formula	symmetry	case	theory	remark	result	expt.
CuAu-I ordered InGaAs2	-	-	HSEsol	-	calculated lowest direct band-gap energy E_dir 0.610 eV	Ga0.5In0.5As (alloy, F-43m): band gap = 0.72 eV (polycrystal, 300 K, direct, n = 5e16 to 2.5e18 cm-3, photoconductivity)
PtCoNi2B2	Fmm2	-	DFT (LDA)	-	calculated bandgap 0.00 eV	-
trigonal YOF	-	(0001) plane strained biaxially by -1.2%	DFT-PBE	-	directional harmonic mean hole mass ⟨1/m_h*⟩⁻¹ 2.801 m0	-
zinc blende HgSe	-	(111) plane strained biaxially by -1.2%	DFT (LDA)	-	atomic volume 27.8 Å³/atom	unstrained HgSe (F-43m): volume = 28.07 Å³/atom (diffraction)
KLaSiS4	P2_1/m	(001) plane strained biaxially by +2.4%	DFT (r2SCAN)	-	atomic volume 26.9 Å³/atom	-
CoNiSi2	Pmn21	-	MACE-MPA-0 (machine-learned potential)	-	atomic volume 11.8 Å³/atom	-
ScGe2SbTe5	P3m1	at p = 2 GPa	SCAN	-	calculated lowest direct band-gap energy E_dir 0.217 eV	-
SrPbTi2O6	I4mm	-	MACE-MPA-0 (machine-learned potential)	-	lowest zone-center optical phonon frequency (negative if imaginary) 39.27 cm-1	-
Bi2InGaO6	P-6m2	-	DFT-PBE	doubtful	calculated density 7.796 g cm⁻³	-
InGaNAs	R3m	-	DFT-PBE	doubtful	avg. Fermi velocity v_F 3.691 10⁵ m/s	-
CdHgO2	P4/mmm	-	DFT-PBE	-	near-Fermi-level density of states (DOS, window half-width ≈ 0.2 eV) 0.161 states/eV per atom; avg. Fermi velocity v_F 3.454 10⁵ m/s	-
TiNb3Ru8Al4	R-3m	+2.4% biaxial strain in the (0001) plane	DFT-PBE	-	near-Fermi-level density of states (DOS, window half-width ≈ 0.4 eV) 0.281 states/eV per atom; strain energy E_s 19.77 meV atom⁻¹; mean in-plane normal stress in the tension-positive convention 8.696 GPa	-
CdZnTe2	P-4m2	-	PW91	without LO-TO splitting	highest optical phonon frequency at Γ 160 cm-1	-
Li2MgSn	P6_3/mmc	-	DFT (r2SCAN)	-	atomic volume 21.9 Å³/atom	-
LiAlTi2O6	Pmm2	-	DFT (r2SCAN)	-	calculated lowest direct band-gap energy E_dir 3.519 eV	-
FePSe3	R-3	-	PBE+D3(BJ)	doubtful	a-axis lattice constant 6.160 angstrom; cell length c 17.05 angstrom; calculated density 5.757 g cm⁻³; average nearest-neighbor distance 2.310 angstrom; minimum first-shell distance around P 2.163 angstrom; first-shell P bond distance (max.) 2.335 angstrom	-